Computed values

- CaGa2GeO6 (R-3): hybrid DFT (HSE06) electron effective mass m* 0.36 m_e
- PrMo2Si2C (P4/mmm), -2.25% biaxial strain in the (001) plane, other dimensions held: vdW-DF3-opt1 (remark: 4f levels left out) calculated energy band gap 0.00 eV
- Nb2Se (C2/m): optB88-vdW (remark: doubtful: it includes the strain energy of another functional's geometry) E_form -0.49 eV atom⁻¹
- ZnCdSn4O6 (Pm): DFT (r2SCAN) theoretical density 5.735 g cm⁻³, mean nearest-neighbor separation 2.090 Å, cell length a 5.755 Å, lattice parameter b 4.063 Å, lattice constant c 9.275 Å, angle β between the conventional lattice vectors a and c 91.83 degrees
- Mg2GeTe4 (I-42m): WC electron effective mass m* 0.60 m_e
- SrCa2Cr3Ni3P6 (F222), at 9 GPa: DFT (r2SCAN) cell length a 5.357 Å, lattice parameter b 10.14 Å, lattice constant c 16.08 Å, theoretical density 5.215 g cm⁻³, mean nearest-neighbor separation 2.373 Å, d_min(Sr–first shell) 3.024 Å
- VC (P-6m2): HSE03 calculated energy band gap 0.00 eV; vs expt.: VC (NaCl type, Fm-3m): band gap = 0 eV (a metal, no gap)
- AlB2-type CrB2: DFT (r2SCAN) cell length a 2.981 Å, lattice constant c 3.056 Å, theoretical density 5.198 g cm⁻³, mean nearest-neighbor separation 1.915 Å; vs expt.: a = 2.969 Å (hexagonal), density = 5.22 g/cm³ (pycnometry)
- TiZnSn (P63/mmc): r2SCAN+D3(BJ)-ATM DOS near EF (about ±0.2 eV) 0.627 states/eV per atom, DOS spin polarization near EF 38.45 %, maximum local spin moment 0.903 Bohr magnetons
- TaCrSi3C5 (P3m1): PET-OMat-S (machine-learned potential) E_form 0.02 eV atom⁻¹
- TaNb2Si2 (P4/mbm), +0.8% biaxial strain in the (110) plane: MACE-MPA-0 (machine-learned potential) V/N 15.8 A^3/atom
- Zr2Ti4TaMoGe4 (I4mm): N12 DOS near EF (about ±0.4 eV) 0.739 states/eV per atom
- C26H8F4N4S2 (P21/c), at 1.5 GPa: DFT (r2SCAN) hole conductivity effective mass (directional harmonic mean) 2.850 m_e
- Pt10FeNi (P2/m): PET-OMat-S (machine-learned potential) (remark: not the ground state) E_form -0.03 eV atom⁻¹
- Ti2MnIr2PdMg2 (P-4m2): DFT (r2SCAN) E_form -0.61 eV atom⁻¹
- Li2CdSiS2Se2 (Cc), -0.75% biaxial strain in the (001) plane: DFT (PBEsol) calculated energy band gap 2.01 eV
- HfSnS4 (P2/m), on the lattice of SnPtS4: r2SCAN+rVV10 mean nearest-neighbor separation 2.533 Å, ⟨d⟩ from the Hf site to its 6 NNs 2.534 Å
- LiCoC2O6 (R-3): PET-OMat-S (machine-learned potential) Voigt–Reuss–Hill shear modulus 58.65 GPa, VRH-averaged elastic modulus E 140.3 GPa, elastic constant C11 258.9 GPa, elastic constant C12 40.59 GPa, elastic constant C13 6.24 GPa, elastic constant C33 123.8 GPa
- Sr2SnH8 (C2/m), +2% biaxial strain in the (001) plane, other dimensions held: TASK calculated minimum direct band gap 3.809 eV
- Kr (Fm-3m): HSE06+BSE lowest direct exciton binding energy 2.007 eV, energy of the lowest optically active exciton 6.643 eV, energy at which optical absorption first reaches 10 per micrometre 6.412 eV, optical reflectivity at a wavelength of 589 nm 3.739 %, refractive index at a wavelength of 589 nm 1.479; vs expt.: Kr (solid, Fm-3m): exciton binding energy = 1.5 eV (Frenkel exciton, gap minus lowest exciton energy), refractive index = 1.346 (at 546.1 nm, solid at the triple point)
- orthorhombic In2W3O12, -1.5% biaxial strain in the (001) plane: hybrid DFT (HSE06) cell length a 13.39 Å, lattice parameter b 9.572 Å, lattice constant c 9.916 Å, theoretical density 5.084 g cm⁻³, mean nearest-neighbor separation 1.803 Å, d_min(O–first shell) 1.758 Å; vs expt.: In2W3O12 (Pbcn): a = 13.382, b = 9.614, c = 9.713 Å (diffraction, on the paper's own axes)
- Ni5GeS2 (I4/mmm): MACE-MPA-0 (machine-learned potential) (remark: doubtful: it includes the strain energy of another functional's geometry) E_form -0.35 eV atom⁻¹
- Pd2CoSn4 (C2/m), +3% biaxial strain in the (001) plane: TASK DOS near EF (about ±0.2 eV) 0.430 states/eV per atom
- La4Pd3Li (Pmm2): hybrid DFT (HSE06) DOS near EF (about ±0.2 eV) 0.698 states/eV per atom